DFT results

compound, symmetry, system, theory, remark, result, experiment
SiP2O7, P6_3/m, (10-10) surface, r2SCAN+rVV10, about 1.0 eV less on a face of like energy, electron affinity (semilocal DFT) 4.89 eV; semilocal ionization energy 11.86 eV, -
β-InSe, P6_3/mmc, "start: HSE06, carriers: holes", "G0W0 from HSE06, with spin-orbit coupling where it matters, at 300 K", -, valence-band density of states mass from G₀W₀ 0.60 m₀, -
NaNO3, P4_332, -, "a learned potential, on a structure that the potential relaxed and DFT didn't", -, "MLIP-relaxed volume (no DFT relaxation) 24.14 Å³/atom; MLIP formation energy (MLIP-relaxed structure, no DFT relaxation) -0.938 eV atom⁻¹; machine-learned force field energy above the hull of competing phases (MLFF-optimised geometry, not optimised by DFT) 62 meV atom⁻¹", "NaNO3 (R-3c): volume 12.50 Å³/atom (diffraction), formation enthalpy -0.9699 eV/atom (298 K)"
MoNa2O4, P-1, -, r2SCAN, -, net magnetic moment μ 0.0 μ_B/atom, -
GaTaSi, Cmcm, -, HSE06, -, mass density 10.12 g/cm3, -
Sn12RhGe3O31F, Fmm2, -, HSE06, -, atomic volume 11 Å³/atom, -
Pt4Zr3, R-3, (11-20) surface, r2SCAN, -, surface energy per unit area 1.6 J m⁻², -
In2PtPdBa, P4/nmm, (103) surface, r2SCAN, -, surface energy per unit area 0.8 J m⁻², -
ZnBa8B6N12, Fd-3m, -, HSE06, -, atomic volume 18 Å³/atom, -
NbTaB2, Amm2, -, PBEsol, -, bulk modulus 291 GPa, -
Ruddlesden-Popper SrLa2Al2O7, I4/mmm, -, r2SCAN, -, formation energy per atom -3.5 eV atom⁻¹, -
Ti3SiC2, P63/mmc, -, r2SCAN, -, mass density 4.51 g/cm3; atomisation energy per atom 6.58 eV atom⁻¹; D(E_F) 0.358 per eV per atom, "density 4.51 g/cm³ (ceramic, bulk density, near fully dense, minor TiC and TiSi2, immersion)"
TaLa3S7, P6_3, -, r2SCAN, -, mass density 4.90 g/cm3; decomposition energy (negative if stable) 10 meV atom⁻¹; atomisation energy per atom 5.72 eV atom⁻¹, -
Y3SbO6, C2/c, -, HSE06, -, computed direct gap E_g^dir 3.48 eV; mass density 5.33 g/cm3, -
AgWTa2P2S2, P-6m2, -, PBEsol, -, mass density 9.76 g/cm3; decomposition energy (negative if stable) 75 meV atom⁻¹; D(E_F) 0.37 per eV per atom, -
Zr3LaN5, Cmcm, -, "the study of doping limits (r2SCAN, against HSE06's band edges)", -, p-type pinning level E_pin − E_VBM 0.98 eV; depth of the n-type pinning level below the bottom of the conduction band -1.54 eV, -
NiZr5Sb3, P6_3/mcm, -, r2SCAN, -, formation energy per atom -0.8 eV atom⁻¹, -
Sn6CrGe6Te13, R3, (21-31) surface, r2SCAN, -, surface energy per unit area 0.2 J m⁻², -
NbW2S5Cl, R3m, -, HSE06+D3, -, computed direct gap E_g^dir 1.57 eV; computed E_gap with SO coupling 0.91 eV; mass density 7.03 g/cm3; decomposition energy (negative if stable) 32 meV atom⁻¹, -
Fe2VAl, P-3m1, -, r2SCAN, -, rigidity modulus 161 GPa; Young's modulus 394 GPa, -
BaEuWO5, Pnma, -, r2SCAN, -, atomic volume 14 Å³/atom, -
CrAl2Bi8Si9O36, P1, -, G0W0 with spin-orbit coupling, -, computed band gap 2.7 eV, -
CrFe3O6, I-4m2, -, r2SCAN+U, -, maximum local magnetic moment 3.96 Bohr magnetons; saturation magnetization 0.00 T; energy of the lowest non-ferromagnetic order relative to the ferromagnetic state -198 meV per magnetic atom, -
KCsSi2, P23, -, r2SCAN, -, mass density 2.64 g/cm3; decomposition energy (negative if stable) 16 meV atom⁻¹; atomisation energy per atom 2.86 eV atom⁻¹, -